Simulation summary

Compound & Symmetry & Case & Functional & Formation energy [eV/atom] & measured \\
\hline
CdGeP0.208As1.792 & I-42d & random solid solution & r²SCAN+rVV10 & -0.13 & - \\
monoclinic ZrS3 & P21/m & - & r²SCAN+rVV10 & -1.44 & formation enthalpy = -619.8 kJ/mol (powder, assessed value from Chemical Thermodynamics of Zirconium) \\
orthorhombic Ta3NbC4 & Cmmm & - & r²SCAN & -0.68 & - \\
PdBi0.5Te0.5 & P63/mmc & random solid solution & r²SCAN & -0.34 & - \\
monoclinic NaMn3Br8 & C2/m & - & r²SCAN+U+rVV10 & -1.20 & - \\
rhombohedral SrZn & R-3m & - & r²SCAN+rVV10 & -0.19 & - \\
Ho1.5Lu0.5Ge2O7 & P41212 & random solid solution & r²SCAN & -2.86 & - \\
BaSr2Au & Cmcm & - & r²SCAN+rVV10 & -0.39 & - \\
rhombohedral La4As3 & R-3m & - & r²SCAN+rVV10 & -1.52 & - \\
chalcopyrite AgGaS2 & - & - & r²SCAN & -0.63 & formation enthalpy = -302.8 kJ/mol (298 K, EMF) \\
PbTaS2 & P63/mmc & - & r²SCAN & -1.01 & - \\
magnetoplumbite-type CaAl12O19 & - & - & r²SCAN & -3.31 & formation enthalpy = -10720 kJ/mol (298 K, alkali borate solution calorimetry at 1063 K) \\
hexagonal SrNiO3 & P63/mmc & - & r²SCAN & -1.94 & - \\
monoclinic SrPbBr4 & P2/m & - & r²SCAN+rVV10 & -1.69 & - \\
Nb1.5V0.5O5 & C2/c & random solid solution & r²SCAN & -2.76 & - \\
Zr0.75Ta0.25Ir3 & Pm-3m & random solid solution & r²SCAN & -0.80 & - \\